Simulation summary

With HSEsol, we obtain for ordered Mg0.6Hg0.4Te (space group R3m, rhombohedral) a theoretical E_gap of 1.18 eV.
Calculations on Ca2Rh3As (space group R-3m, rhombohedral) (-0.5% (0001) biaxial strain) with HSE12s yield a theoretical E_gap of 0.00 eV.
With r²SCAN, we obtain for Nb2As (space group I4/mmm, tetragonal) a theoretical E_gap of 0.00 eV.
With GGA-PBEsol, we obtain for ScLiO2 (space group P63/mmc, hexagonal) a theoretical E_gap of 3.74 eV.
With vdW-DF3-opt2, we obtain for Nb3V2Cr (space group Cmmm, orthorhombic) (+3.6% (001) biaxial strain) a theoretical E_gap of 0.00 eV.
Calculations on In3GaAsPSb2 (space group Cm, monoclinic) with HISS+SOC yield a theoretical E_gap of 0.31 eV.
With SCAN, we obtain for Cu3Au-type TiPt3 a theoretical E_gap of 0.00 eV.
Experiment gives unstrained Al4C3 (R-3m) a band gap of 2.0 eV (approximate value). Calculations on rhombohedral Al4C3 (space group R-3m, rhombohedral) (uniaxial [11-20] strain of +1.2%) with r²SCAN yield a theoretical E_gap of 1.55 eV.
With r²SCAN+rVV10, we obtain for TiSn2Se6 (space group C2/m, monoclinic) (uniaxial [010] strain of -3.6%) a theoretical E_gap of 0.00 eV.
Calculations on MoTa3 (space group Immm, orthorhombic) (under 8 GPa pressure) with HSE yield a theoretical E_gap of 0.00 eV.
With HSE, we obtain for BaLuO6I (space group P312) (+2% biaxial strain in the (0001) plane) a theoretical E_gap of 4.08 eV.
When SrZnO2 (Pnma) is measured, the band gap is 3.95 eV (nanostructure, optical absorption edge). With HSE, we obtain for SrZnO2 (space group R-3m, rhombohedral) a theoretical E_gap of 3.88 eV.